Computed values

Task: estimate the PET-OMAD-S (machine-learned potential) result for CdPbTe$_2$ (P3m1, trigonal).
Answer: lowest zone-center optical phonon frequency (negative if imaginary) 10.63 cm-1

Q: What does DFT-PBEsol give for ZrSiC2 (P63mc)?
A: The electron effective mass m* is 0.46 mₑ.

Task: estimate the PET-OMat-S (machine-learned potential) result for α-CoO$_4$S (P = 3 GPa).
Answer: volume 11.1 Å³ per atom
Measurements on CoO4S (Pnma) at ambient pressure find a volume of 11.45 Å³/atom (diffraction).

Q: What does PET-OMat-S (machine-learned potential) give for FeNi$_2$Pt (Pmma, orthorhombic) (biaxially strained by +3% in the (100) plane)?
A: The strain energy per atom is 24.90 meV/atom and the half-trace of the in-plane stress tensor (compression negative) is 10.37 GPa.